Calculated properties

compound & space group & case & observed & method & remark & result \\
\hline
SnGeSb2Te5 & Cm & - & - & r²SCAN+rVV10 & doubtful: it includes the strain energy of another functional's geometry & formation energy from the elements -0.09 eV/atom \\
hafnium disulfide & - & 2D sheet & - & HSE06 & - & theoretical bandgap 2.17 eV \\
alumina & R3m & (11$\bar{2}$0) facet, 4.5 Å film & Al2O3 (phase not stated): mean surface energy 0.905 J/m² (polycrystal) & AM05 & doubtful: it includes the strain energy of another functional's geometry & E$_{surf}$ 1.83 J/m2 \\
MgCdZn$_2$Si$_2$O$_8$ & C2/m & - & - & PBEsol & - & volume 10.2 Å³/atom \\
Ag$_6$Al$_5$InO$_{12}$ & P$\bar{3}$1m & - & - & PBEsol & - & E$_{mix}$ (ref. AgInO$_2$ and AgAlO$_2$, both P63/mmc) 26.52 meV atom⁻¹ \\
ordered Ga$_{0.5}$Al$_{0.5}$ & Aem2 & (100) facet, 9.1 Å film & - & r²SCAN+D3(BJ) & doubtful & DOS within ~0.2 eV of E$_F$ 0.196 states/eV per atom \\
Ti$_2$InN MAX phase & - & V$_\text{N}^{0}$ defect, 32-atom cell & - & r²SCAN & - & DOS within ~0.4 eV of E$_F$ 0.579 states/eV per atom \\
PdPt5Ge3 & Amm2 & - & - & PBEsol & - & DOS within ~0.2 eV of E$_F$ 0.213 states/eV per atom \\
AuCu$_2$Sn & Ama2 & (100) facet, 8.7 Å film & - & PBE & doubtful: it includes the strain energy of another functional's geometry & E$_{surf}$ 0.66 J/m2 \\
3R-WS2 & R3m & sheet, 2 layers & WS2 (R3m): ionisation energy 5.74 eV (film, 1 layer) & PBE & doubtful & E$_{vac}$ − E$_{VBM}$ 5.19 eV \\
InAlGaAs$_3$ & C222$_1$ & (110) facet, 16.5 Å film & - & HSE06@PBE & - & theoretical min. direct gap 0.775 eV \\
ordered GaAs$_{0.8}$Sb$_{0.2}$ & Cm & - & - & PBE & - & unit-cell edge length a 13.73 Å; b lattice parameter 4.148 Å; lattice constant c 10.14 Å; volumetric mass density 5.090 g/cc; nearest-neighbor distance averaged over all atoms 2.513 Å; lattice angle β of the conventional cell 119.6 degrees \\